| Crystal | Space group | System | Theory | Remark | top zone-centre optical mode [1/cm] | lab value |
|---|---|---|---|---|---|---|
| θ-TaN | P-6m2 | - | optB88-vdW | without LO-TO splitting | 527 | - |
| L10 NiCu | P4/mmm | +4.5% biaxial strain in the (100) plane | DFT (LDA) | without LO-TO splitting | 253 | - |
| zinc-blende InP | F-43m | - | revPBE | without LO-TO splitting | 284 | highest zone-centre phonon 306.9 cm⁻¹ (zinc blende (B3), confocal micro-Raman) |
| GaAlSe3 | R-3 | - | DFT-PBEsol | without LO-TO splitting | 312 | - |
| Ag₂BaTe₄Zr | Cmm2 | - | PET-OMAD-S (machine-learned potential) | without LO-TO splitting | 240 | - |
| AlO₃Y | R-3c | (0001) plane strained biaxially by +2.25% | DFT-PBEsol | without LO-TO splitting | 720 | - |
| Pb2CuO2Br | R-3m | - | MACE-MPA-0 (machine-learned potential) | without LO-TO splitting | 631 | - |
| WMo7N8 | P3m1 | - | MACE-MPA-0 (machine-learned potential) | without LO-TO splitting | 660 | - |